Calculated properties

Calculations on the (100) surface of BaPdSiGe2 [I4mm] (6.8 Å film) with DFT (PBEsol) yield a calculated band gap of 0.00 eV.
With DFT (PBEsol), we obtain for MgZnLa2Sn2 [Immm] (remark: doubtful: it relaxed to a cell whose proportions differ from the given one's by over 8%) a calculated band gap of 0.00 eV.
With HSE06 hybrid DFT, we obtain for the Mg<sub>2</sub>NiAg (1 1 0) surface [P4/mmm, tetragonal] (slab thickness = 19.5 Å) a calculated band gap of 0.00 eV.
Calculations on the TiIrGe (0 0 1) surface [Pnma, orthorhombic] (slab thickness = 14.7 Å) with DFT (PBEsol) yield a calculated band gap of 0.00 eV. In experiments on bulk TiIrGe (Pnma), the band gap is 0 eV (a metal, no gap).
With WC, we obtain for Ta<sub>6</sub>Mo [I4/mmm, tetragonal] a calculated band gap of 0.00 eV.
With HSE06 hybrid DFT, we obtain for the MnFe<sub>4</sub> (0001) surface [R-3m, rhombohedral] (slab thickness = 8.0 Å) a calculated band gap of 0.00 eV.
With DFT (PBEsol), we obtain for AgNi<sub>2</sub>Pd<sub>2</sub>Sn [Imm2, orthorhombic] a calculated band gap of 0.00 eV.
Calculations on the CaCuAl (1 0 0) surface [Pnma, orthorhombic] (slab thickness = 10.5 Å) with WC yield a calculated band gap of 0.00 eV.
With BEEF-vdW, we obtain for La<sub>4</sub>In<sub>3</sub> [R-3, rhombohedral] a calculated band gap of 0.00 eV.
With HSE06 hybrid DFT, we obtain for the YSc<sub>2</sub>Sb<sub>3</sub> (1 0 0) surface [I4/mmm, tetragonal] (slab thickness = 8.4 Å) a calculated band gap of 0.00 eV.
With r2SCAN meta-GGA, we obtain for Mg6ZrSc7 [Amm2] a calculated band gap of 0.00 eV.
With HSE06 hybrid DFT, we obtain for the InAl<sub>2</sub>As<sub>2</sub>Sb (1 0 0) surface [I-4m2, tetragonal] (slab thickness = 4.2 Å) a calculated band gap of 2.08 eV.
Calculations on NbRhPtCu [I-4m2, tetragonal] with HSE06 hybrid DFT yield a calculated band gap of 0.00 eV.
Calculations on the YAgS<sub>2</sub> (1 0 0) surface [C2, monoclinic] (slab thickness = 16.6 Å) with HISS yield a calculated band gap of 2.88 eV.
Calculations on Hf<sub>3</sub>SnO<sub>8</sub> [P-43m, cubic] with r2SCAN meta-GGA yield a calculated band gap of 4.71 eV.
Calculations on the Bi<sub>3</sub>Te<sub>2</sub>Se<sub>2</sub> (1 1 0) surface [C2/m, monoclinic] (slab thickness = 12.5 Å) with r2SCAN meta-GGA yield a calculated band gap of 0.00 eV.